Simulation summary

## Al (Fm-3m), -0.8% biaxial strain in the (111) plane
SevenNet-l3i5 (machine-learned potential) results
volume: 16.4 Å³ per atom
expt.: unstrained Al (Fm-3m): volume 16.41 Å³/atom (diffraction)

## HfZr3N4 (P-6m2)
PET-MAD-S 1.6 (machine-learned potential) results
volume: 11.9 Å³ per atom

## Al3Pt2 (P-3m1)
PBE results
volume: 16.3 Å³ per atom

## epsilon-H2Hf
r2SCAN results
volume: 8.6 Å³ per atom
expt.: volume 8.77 Å³/atom (diffraction)

## ZrW2 (Fd-3m)
PBE+rVV10L results
volume: 18.6 Å³ per atom
expt.: volume 18.36 Å³/atom (diffraction)

## tetragonal BaMoO4
PBEsol results
volume: 16.3 Å³ per atom
expt.: volume 16.67 Å³/atom (298 K, diffraction)

## tetragonal F2HK
PBE results
volume: 14.2 Å³ per atom
expt.: volume 13.68 Å³/atom (diffraction)

## AsB2N (P-4m2)
PET-MAD-S 1.6 (machine-learned potential) results
volume: 9.6 Å³ per atom

## hexagonal close-packed Mg
r2SCAN results
volume: 22.6 Å³ per atom
expt.: volume 23.24 Å³/atom (diffraction)

## bcc Ba
LDA results
volume: 53.8 Å³ per atom
expt.: volume 63.44 Å³/atom (300 K, diffraction)

## CsCl-type AlRu
r2SCAN results
volume: 13.3 Å³ per atom
expt.: volume 13.39 Å³/atom (diffraction)

## PSnSr (P4/nmm)
MACE-MPA-0 (machine-learned potential) results
volume: 28.9 Å³ per atom

## MgO (Fm-3m), at 4.5 GPa
PBE+D2 results
volume: 9.0 Å³ per atom
expt.: MgO (Fm-3m) at ambient pressure: volume 9.34 Å³/atom (diffraction)

## RbS2Sc (R-3m)
optB88-vdW results
volume: 24.3 Å³ per atom
expt.: volume 23.98 Å³/atom (293 K, diffraction)

## Ga2La (P6/mmm)
r2SCAN+SOC results
volume: 23.9 Å³ per atom
expt.: volume 23.71 Å³/atom (diffraction)

## K2CdCl4 (I4/mmm)
vdW-DF2 results
volume: 32.4 Å³ per atom

## CuKTe (P4/nmm)
r2SCAN+D3(BJ) results
volume: 26.2 Å³ per atom
expt.: CuKTe (P63/mmc): volume 28.57 Å³/atom (diffraction)

## CdMgTe2 (P3m1)
PBE results
volume: 35.4 Å³ per atom

## SSe3Zn4 (P-43m)
PBE results
volume: 22.6 Å³ per atom

## AgAl (Pmmn)
PBE+rVV10L results
volume: 16.6 Å³ per atom
expt.: AgAl (R-3m): volume 17.18 Å³/atom (diffraction)

## rhombohedral Al4C3, -0.8% biaxial strain in the (0001) plane
PBEsol results
volume: 11.3 Å³ per atom
expt.: unstrained Al4C3 (R-3m): volume 11.42 Å³/atom (diffraction)

## C4Si3Ti (P-4m2)
PET-OMat-S (machine-learned potential) results
volume: 11.2 Å³ per atom

## As2BaCd2 (C2/m)
PBEsol results
volume: 26.8 Å³ per atom

## berndtite (S2Sn) (P-3m1), -1% biaxial strain in the (0001) plane
PBE+D3 results
volume: 23.1 Å³ per atom

## beta-N3Na, +3% uniaxial strain along [0001]
LDA results
volume: 13.3 Å³ per atom

## cubic CaF3K
PBE results
volume: 17.9 Å³ per atom

## galena (PbS) (Fm-3m)
LDA results
volume: 25.4 Å³ per atom
expt.: volume 25.91 Å³/atom (150 K, diffraction)

## AlBaGeH (P3m1)
PBE results
volume: 21.7 Å³ per atom
expt.: volume 21.32 Å³/atom (300 K, diffraction)

## hexagonal B2V
PBE results
volume: 7.9 Å³ per atom
expt.: volume 7.93 Å³/atom (295 K, diffraction)

## AlGaP2 (P3m1), +2% uniaxial strain along [0001]
PET-OMat-S (machine-learned potential) results
volume: 21.2 Å³ per atom

## Pb4S3Se (Pm-3m)
PBEsol results
volume: 26.5 Å³ per atom

## α-Hf
r2SCAN results
volume: 22.4 Å³ per atom
expt.: volume 22.38 Å³/atom (diffraction)